DFT results

Compound & Symmetry & System & measured & Theory & Remark & Result \\
\hline
ordered HfNI0.5Br0.5 & - & 2D form & - & revPBE & - & calculated largest eigenvalue gap in the neighborhood of the Fermi level 1.062 eV; calculated E_gap (HOMO-LUMO) 1.062 eV \\
Ge5Si3 & P3m1 & neutral Ge-on-Si antisite (site 2 of 3), 32-atom cell & - & hybrid DFT (HSE06) & - & calculated largest eigenvalue gap in the neighborhood of the Fermi level 0.880 eV; calculated E_gap (HOMO-LUMO) 0.880 eV \\
Ge2SiN4 & I-42d & - & - & PBE+D3(BJ) & - & calculated largest eigenvalue gap in the neighborhood of the Fermi level 2.655 eV; calculated E_gap (HOMO-LUMO) 2.655 eV \\
1T-HfS2 & P-3m1 & under -3% of biaxial strain in the (0001) plane & unstrained HfS2 (P-3m1): band gap 1.96 eV (indirect) & LAK & - & calculated largest eigenvalue gap in the neighborhood of the Fermi level 1.157 eV; calculated E_gap (HOMO-LUMO) 1.157 eV \\
ordered Sn0.5Ge0.25Si0.25O2 & I-4 & neutral vacant tin site (8-fold site), calculated in a cell of 24 atoms & - & DFT (PBEsol) & - & calculated largest eigenvalue gap in the neighborhood of the Fermi level 1.434 eV; calculated E_gap (HOMO-LUMO) 0.000 eV \\
GaAl2N3 & Cm & - & GaAl2N3 (alloy, P63mc): band gap 4.87 eV (film, optical transmittance and reflectance) & HSE06@PBE & - & calculated largest eigenvalue gap in the neighborhood of the Fermi level 4.470 eV; calculated E_gap (HOMO-LUMO) 4.470 eV \\
Sc2AlN3 & C2/m & O substituting for N (site 4 of 4), 16.7% O & - & mBJ & - & calculated largest eigenvalue gap in the neighborhood of the Fermi level 1.708 eV; calculated E_gap (HOMO-LUMO) 0.000 eV \\
Bi2Ti4O11 & C2/m & substitutional phosphorus on the oxygen site (site 2 of 6), 9.09% P-doped & undoped Bi2Ti4O11 (monoclinic, C2/c): optical gap 3.24 eV (powder, UV-Vis diffuse reflectance) & LDA+U & doubtful & calculated largest eigenvalue gap in the neighborhood of the Fermi level 1.009 eV \\
calcite-type NaNO3 & - & neutral nitrogen self-interstitial, calculated in a cell of 30 atoms & - & PBE0@PBE & doubtful & calculated largest eigenvalue gap in the neighborhood of the Fermi level 3.223 eV \\
Zn5S3Se2 & Cm & neutral S vacancy (site 3 of 3), 30-atom cell & - & AM05 & - & calculated largest eigenvalue gap in the neighborhood of the Fermi level 1.530 eV; calculated E_gap (HOMO-LUMO) 1.530 eV \\
anatase TiO2 & I41/amd & substitutional gallium on the titanium site, 1/10 substitution & undoped TiO2 (anatase, I41/amd): band gap 3.18 eV & DFT (PBEsol) & - & calculated largest eigenvalue gap in the neighborhood of the Fermi level 2.268 eV; calculated E_gap (HOMO-LUMO) 0.000 eV \\
wurtzite AlN & P63mc & - & band gap 6.2 eV (2H, direct) & B3LYP & - & calculated largest eigenvalue gap in the neighborhood of the Fermi level 6.155 eV; calculated E_gap (HOMO-LUMO) 6.155 eV \\